Calculations on Sn2Ge2C [Cm, #8] with GGA-PBE yield an a of 13.09 Å, a b of 3.948 Å, a lattice parameter c of 9.984 Å, a ρ of 5.798 g/cm3, an average nearest-neighbor distance of 2.288 Å and an angle between the a and c axes of the conventional cell of 118.8 degrees. Calculations on ordered Mg0.2Zn0.8O [Cm, #8] with r²SCAN yield an a of 10.69 Å, a b of 3.231 Å, a lattice parameter c of 7.893 Å and an angle between the a and c axes of the conventional cell of 119.7 degrees. With GGA-PBEsol, we obtain for In replacing Ga (InGa) in Ga2Th [I41/amd, #141] (doped with 5% indium and biaxially strained by +1.6% in the (001) plane) an a of 4.278 Å, a lattice parameter c of 14.53 Å, an average distance from the dopant site to its 3 nearest neighbors of 2.543 Å and a relative change in volume per atom of 0.676 %. With PBE+D3(BJ), we obtain for ordered Zr0.5Ti0.5Te2 [P2/m, #10] an a of 6.447 Å, a b of 3.795 Å and a lattice parameter c of 6.567 Å. In the lab, it shows c = 6.55 Å (X-ray diffraction, on the paper's own axes). With GGA-PBEsol, we obtain for Cd3SSeTe [P3m1] an a of 4.336 Å and a lattice parameter c of 21.34 Å. Calculations on Ag5Sr [P6/mmm, #191] with GGA-PBE yield an a of 5.753 Å, a lattice parameter c of 4.673 Å, a ρ of 7.772 g/cm3, an average nearest-neighbor distance of 2.942 Å and an average distance from Ag to its 6 nearest neighbors of 2.869 Å. When Ag5Sr (P6/mmm) is measured, a = 5.68, c = 4.62 Å (D2d) and the density is 8.16 g/cm³ (hexagonal). With r²SCAN, we obtain for monoclinic ZrO2 an a of 5.153 Å, a b of 5.233 Å, a lattice parameter c of 5.326 Å, a ρ of 5.776 g/cm3, an average nearest-neighbor distance of 2.090 Å and an angle between the a and c axes of the conventional cell of 99.35 degrees. Experimentally, ZrO2 (P21/c) has a = 5.151, b = 5.212, c = 5.317 Å (high-resolution neutron powder diffraction, on the paper's own axes) and a density of 5.89 g/cm³ (monoclinic, 298 K). With GGA-PBEsol, we obtain for ordered Hf0.5Zr0.5O2 [P21, #4] an a of 5.026 Å, a b of 5.046 Å and a lattice parameter c of 5.232 Å.